First-principles data

Calculations on ordered Cd0.8Zn0.2S [R3m, rhombohedral] with SevenNet-l3i5+D3(BJ) (machine-learned potential) yield a B0 of 62 GPa.
With DFT-PBEsol, we obtain for Co2AuIn [P4/mmm] a B0 of 171 GPa.
Calculations on krypton (Kr) [P6_3/mmc, hexagonal] (P = 3 GPa) with r²SCAN+D3(BJ) (remark: without LO-TO splitting) yield a highest optical phonon frequency at Γ of 107 cm⁻¹.
Calculations on CdSr2AsSb [Cmc2_1, orthorhombic] (+1.5% biaxial strain parallel to (010)) with PET-OMat-S (machine-learned potential) yield a lowest ω_opt(Γ) (< 0 if imaginary) of 48.87 cm⁻¹.
With DFT-PBEsol, we obtain for Co2TaMg [P4/mmm, tetragonal] (+1.6% biaxial strain parallel to (001)) a total magnetic moment per atom of 0.00 μB/atom.
Calculations on ZnCa2F6 [P-3m1, trigonal] with PET-MAD-S 1.6 (machine-learned potential) yield a B0 of 100 GPa.
With DFT-HSE06, we obtain for Ga2SrGe2 [P-3m1, trigonal] a lowest ω_opt(Γ) (< 0 if imaginary) of 18.47 cm⁻¹.
Calculations on ScAl4N5 [I-4m2] with DFT-PBEsol yield an electron band mass of 0.45 m₀.
With DFT-HSE06, we obtain for Zn3Se2Te [C222, orthorhombic] a calculated VBM–CBM gap of 2.09 eV.
With DFT-PBEsol, we obtain for SnTa3 [Pm-3n, cubic] an electronic density of states near the Fermi level (within about 0.4 eV) of 1.020 states/eV per atom and a maximum zone-centre vibrational frequency of the computational cell of 187.7 cm⁻¹.
As measured, BiPO4 (P21/m) at ambient pressure has a density of 6.323 g/cm³. With DFT-r2SCAN, we obtain for bismuth phosphate (BiPO4) [Cmcm, orthorhombic] (P = 8 GPa) an a-axis lattice constant of 6.850 angstrom, a b of 6.227 angstrom, a cell length c of 7.008 angstrom, a calculated density of 6.755 g cm⁻³, an average distance from each atom to its closest neighbor of 1.666 angstrom and a smallest first-neighbour distance of oxygen of 1.529 angstrom.
Calculations on Rb2HgZnF6 [Fm-3m] with DFT-r2SCAN yield a heat of formation of -2.51 eV atom⁻¹.
As measured, unstrained In2S3 (β, I41/amd) has a band gap of 2.1 eV (indirect). Calculations on corundum-type indium sulfide (sheared by +4.5% between the [0001] and [1-100] axes) with DFT-HSE06 yield a calculated VBM–CBM gap of 1.46 eV.
Calculations on ScCoRhSi2 [I-4m2] with SevenNet-l3i5 (machine-learned potential) yield an arithmetic mean of the Voigt and Reuss shear moduli of 50.39 GPa, an E_Hill of 136.5 GPa, a C11 of 208.2 GPa, a C12 of 130.8 GPa, a C13 of 121.1 GPa and a C33 of 243.7 GPa.
Calculations on CO2 [Pna21] with PBEsol+D3 yield a calculated direct band gap of 7.831 eV.
Experiment gives Cu2CdGeSe4 (Pmn21) a highest zone-centre phonon of 277 cm⁻¹ (powder, 295 K, micro-Raman). Calculations on stannite copper cadmium germanium selenide [I-42m, tetragonal] with DFT-r2SCAN (remark: without LO-TO splitting) yield a highest optical phonon frequency at Γ of 264 cm⁻¹.
With DFT (LDA), we obtain for Mg2SiTe4 [I-42m] a heat of formation of -0.43 eV atom⁻¹.
With HSE12, we obtain for Bi2HgInP2 [Pm, monoclinic] a cell volume per atom of 25.6 Å^3/atom.
Calculations on TaScCa2O6 [R-3, rhombohedral] with DFT-r2SCAN yield a directionally averaged hole effective mass (harmonic mean) of 0.757 m₀.
With WC, we obtain for InLi5O4 [C2/m, monoclinic] a calculated VBM–CBM gap of 1.69 eV.
With DFT-r2SCAN, we obtain for Ag2Cu2CaBa [P-3m1, trigonal] an electronic density of states near the Fermi level (within about 0.2 eV) of 0.360 states/eV per atom, a ħω_p (directional average) of 4.179 eV, a basal-plane Drude plasma energy ħω_p of 4.708 eV, a product of resistivity and electron mean free path, averaged over directions of 20.42 10⁻¹⁶ Ω m² and a bulk resistivity × MFP, basal plane of 16.97 10⁻¹⁶ Ω m².
Calculations on Sn3Ag2Ba [P6/mmm, hexagonal] with BLYP yield a calculated VBM–CBM gap of 0.00 eV.
Calculations on Sn2Hg2CaSr [P3m1, trigonal] with HSE12s (remark: without LO-TO splitting) yield a highest optical phonon frequency at Γ of 175 cm⁻¹.
Calculations on NbHf2YO8 [I-4, tetragonal] with DFT-HSE06 yield a calculated density of 7.979 g cm⁻³, an average distance from each atom to its closest neighbor of 1.989 angstrom, an a-axis lattice constant of 5.139 angstrom, a cell length c of 10.51 angstrom and an average Y-site bond length (4 nearest neighbors) of 2.266 angstrom.
With DFT-r2SCAN, we obtain for In2Si [I4/mcm, tetragonal] a cell volume per atom of 22.9 Å^3/atom.
Calculations on InCuSTe [I2_12_12_1, orthorhombic] with PET-MAD-S 1.6 (machine-learned potential) yield a B0 of 57 GPa.
With PET-OMat-S (machine-learned potential), we obtain for NbHfY2Si2 [P-4m2, tetragonal] an arithmetic mean of the Voigt and Reuss shear moduli of 36.51 GPa, an E_Hill of 96.16 GPa, a C11 of 111.7 GPa, a C12 of 94.53 GPa, a C13 of 57.22 GPa and a C33 of 146.6 GPa.
With mTASK, we obtain for Al3GaAs3Sb [Cm, monoclinic] (-1.5% biaxial strain parallel to (100)) a calculated direct band gap of 1.885 eV.
Calculations on Mn3Nb2Ti [P4/mmm, tetragonal] with DFT-r2SCAN yield an electronic density of states near the Fermi level (within about 0.2 eV) of 0.526 states/eV per atom, a spin polarisation in the vicinity of the Fermi level of -47.35 % and a max. atomic spin moment ms of 0.515 μ_B.
Calculations on Al2CuNaO4 [R-3m, rhombohedral] (SL with (m, n) = (1, 1)) with DFT-r2SCAN yield a heat of formation of -2.45 eV atom⁻¹.
With DFT-r2SCAN, we obtain for Ni5Si [Cmmm, orthorhombic] an electronic density of states near the Fermi level (within about 0.4 eV) of 0.803 states/eV per atom, a spin polarisation in the vicinity of the Fermi level of -44.92 %, a maximum zone-centre vibrational frequency of the computational cell of 339.5 cm⁻¹ and a max. atomic spin moment ms of 0.450 μ_B.
With HISS, we obtain for InRhRuHf [F-43m, cubic] a calculated VBM–CBM gap of 0.00 eV.